First-principles data

orthorhombic Y2Rh2Ga (Immm) | r2SCAN | volume per atom 19.9 Å^3/atom
Au6Zn12Ga (R-3) | r2SCAN | volume per atom 16.0 Å^3/atom
tetragonal Hf2IrN2 (I4/mmm) | r2SCAN | volume per atom 12.3 Å^3/atom
orthorhombic MgZr6Fe2 (Immm) | r2SCAN | volume per atom 20.5 Å^3/atom
monoclinic Li4CrSbO6 (C2) | r2SCAN+U | volume per atom 9.2 Å^3/atom
monoclinic Tl3Cr2PuSe6 (C2/m) | r2SCAN+rVV10 | volume per atom 25.1 Å^3/atom
AlSnIrO6 (P-31c) | r2SCAN | volume per atom 10.5 Å^3/atom
C5H5CoN5O3 (P-1) | r2SCAN+rVV10 | volume per atom 9.5 Å^3/atom [observed: volume = 9.97 Å³/atom (294 K, diffraction)]
monoclinic C9H5BrO2 (P21) | r2SCAN+rVV10 | volume per atom 10.7 Å^3/atom [observed: volume = 11.31 Å³/atom (193 K, diffraction)]
orthorhombic TaNb5Ru6 (Cmmm) | r2SCAN | volume per atom 15.8 Å^3/atom
rhombohedral NaLi2SbCl6 (R3) | r2SCAN | volume per atom 23.3 Å^3/atom
tetragonal SrZn3In (I4mm) | r2SCAN | volume per atom 22.0 Å^3/atom
orthorhombic Ca2Ag5Al4 (Fmmm) | r2SCAN | volume per atom 20.8 Å^3/atom
cubic HoB6 (Pm-3m) | r2SCAN | volume per atom 9.7 Å^3/atom
monoclinic C7H5O2I (P21) | r2SCAN+rVV10 | volume per atom 11.5 Å^3/atom [observed: volume = 11.98 Å³/atom (153 K, diffraction)]
cubic Sr2GaVO6 (Fm-3m) | r2SCAN | volume per atom 11.4 Å^3/atom